First-principles data

According to PBEsol, Li₃CeBi₂ in #164 has a lowest q = 0 optical phonon frequency ν_opt (minus sign if imaginary) of 65.54 cm^-1.
At the MACE-MPA-0 (machine-learned potential) level, YTiAl in #129 shows a lowest q = 0 optical phonon frequency ν_opt (minus sign if imaginary) of 98.47 cm^-1.
According to rMGGAC, carbon in #227 (-1.2% uniaxial strain parallel to [111]) has a calculated energy band gap of 4.54 eV. In the lab, unstrained C (diamond, Fd-3m) shows a band gap of 5.47 eV.
At the PBEsol level, Mo3Al2Cu3 in P-4m2 shows a density of states N(E) averaged over approximately E_F ± 0.2 eV of 0.611 states/eV per atom.
According to GLLB-SC, Cd3ZnSe3Te in Cm (+0.75% uniaxial strain along [100]) has a calculated lowest direct bandgap of 1.051 eV.
According to MS2, MgZrIrIn in #216 has a hole conductivity effective mass (directional harmonic mean) of 0.561 m0.
At the r2SCAN+SOC level, CuIn₄P₄Se in #160 shows a density of states N(E) averaged over approximately E_F ± 0.2 eV of 0.326 states/eV per atom.
According to HSE12+SOC, BaSr2ZrAl2O9 in P-3m1 (-0.5% biaxial strain in the (0001) plane) has a mean atomic volume of 12.1 Å³ per atom.
At the r²SCAN level, Si₃Ge₇ in #160 ((0001) plane strained biaxially by +2%) (remark: without LO-TO splitting) shows a highest Γ-point phonon frequency of 452 cm^-1.
At the r²SCAN level, Zr2C in R-3m shows a bulk resistivity at room temperature of 25.5 μΩ-cm.
At the PET-OMAD-S (machine-learned potential) level, Be₃ZnS₂Se₂ in #160 ((0001) plane strained biaxially by -3%) shows a ΔE vs. the undeformed cell of 16.96 meV atom⁻¹ and a mean in-plane stress σ_∥ (positive = tensile) of -5.572 GPa.
At the HSE06 level, SrCu in #166 (remark: doubtful: it includes the strain energy of another functional's geometry) shows a formation energy of -0.08 eV/atom.
According to HISS, Cu₂Ga₂Ge in #164 has a calculated energy band gap of 0.00 eV.
According to r2SCAN+SOC, Na2In3Cl5 in C2/m has a hole conductivity effective mass (directional harmonic mean) of 0.769 m0.
According to PBEsol, BaBeGeO4 in Cm (on the lattice of BaBeSiO4) has a calculated lowest direct bandgap of 4.170 eV.
At the AM05 level, BaSr2In4O9 in R32 (remark: doubtful: it includes the strain energy of another functional's geometry) shows an alloy formation enthalpy from the R32 parent compounds Ba₃In₄O₉ and Sr₃In₄O₉ of -4.412 meV atom⁻¹.